Task: estimate the r²SCAN, for the best-conducting or the mean polarisation result for BaSrF (P4/nmm).
Answer: energy of the lowest plasmon for the best-conducting or the mean polarisation 3.95 eV

Q: What does PBE0 give for Sc2O3 (scandium(III) oxide) (C2/m, #12)?
A: The volume is 12.0 Å³/atom.
Experimentally, Sc2O3 (Ia-3) has a volume of 11.96 Å³/atom (diffraction).

Q: What does r²SCAN give for Co8Fe4GaMn3 (Pm-3m, #221)?
A: The net moment is 2.04 μB/atom.

Q: What does r²SCAN give for the (010) K5O2Sr2 surface (Cmcm, #63)?
A: The surface energy is 0.08 J/m2.

Q: What does r²SCAN give for the (110) Fe2O4Sr surface (Cmc2_1, #36)?
A: The surface energy is 1.22 J/m2.

Q: What does r²SCAN give for the (100) O4SnZr surface (Cmmm, #65)?
A: The surface energy is 1.31 J/m2.

Task: estimate the r²SCAN result for ordered Mg0.2Cd0.8Cu (P4/mmm, #123).
Answer: volume 15.6 Å³/atom

Task: estimate the r²SCAN+rVV10 result for the (110) surface of Mg3ZnO4 (Pm-3m).
Answer: surface energy 1.83 J/m2

Task: estimate the HSE06 result for Cu12Ti5O16 (I23).
Answer: energy of formation -1.64 eV/atom

Task: estimate the optB86b-vdW result for Rb3O (P63/mcm).
Answer: density 2.29 g/cm³, energy above competing phases 8 meV/atom and states at Fermi level 0.44 per eV per atom

Task: estimate the r²SCAN result for Ba4HfTi3O12 (R3m).
Answer: electronic permittivity 4.97, lowest optical vibration at Γ 89 cm⁻¹, highest vibration at Γ, with the longitudinal shift 768 cm⁻¹ and mean frequency of the polar vibrations 200 cm⁻¹

Q: What does HSE06 give for HfLa2O5 (Pnma, #62) (temperature: 300)?
A: The lattice thermal conductivity along c at 300 K by the Boltzmann equation in HSE06 is 3.75 W/(m K).

Task: estimate the r²SCAN result for Ga2MoNb4Ti (P-4m2, #115).
Answer: computed band gap 0.00 eV

Q: What does r²SCAN give for Ni20Cd9 (P321) (remark: the magnetic order is undecided)?
A: The net moment is 0.49 μB/atom.

Task: estimate the evGW0 from r²SCAN result for AlBe2LiS4 (Pna2_1, #33).
Answer: least direct gap by evGW0 5.91 eV

Q: What does r²SCAN give for Al4Ho3Sc2 (P6_3/mcm, #193) (remark: 4f levels left out)?
A: The computed band gap is 0.00 eV.